DFT results

| crystal | symmetry | system | method | result | lab value |
|---|---|---|---|---|---|
| GeSiO4 | Cmmm | (001) in-plane biaxial strain of +1.5% | DFT-LDA | cell volume per atom 9 Å³ per atom | - |
| rock-salt tin(II) selenide | - | - | DFT (PBEsol) | cell volume per atom 26 Å³ per atom | volume 27.27 Å³/atom (diffraction) |
| CsCu3S2 | P-3m1 | - | DFT (PBE) | calculated direct gap E_g,dir 1.890 eV | - |
| tetrarooseveltite (bismuth(III) arsenate) | - | - | DFT (PBE) | lattice parameter a 5.159 Å; c-axis lattice parameter 11.87 Å; mass per unit volume 7.316 g cm⁻³; mean distance to the closest neighbouring atom 1.852 Å; minimum distance from Bi to its nearest neighbors 2.438 Å; longest Bi bond length in the first coordination shell 2.538 Å | a = 5.08, c = 11.7 Å (tetragonal), density 7.64 g/cm³ (tetrarooseveltite, scheelite type, from X-ray cell) |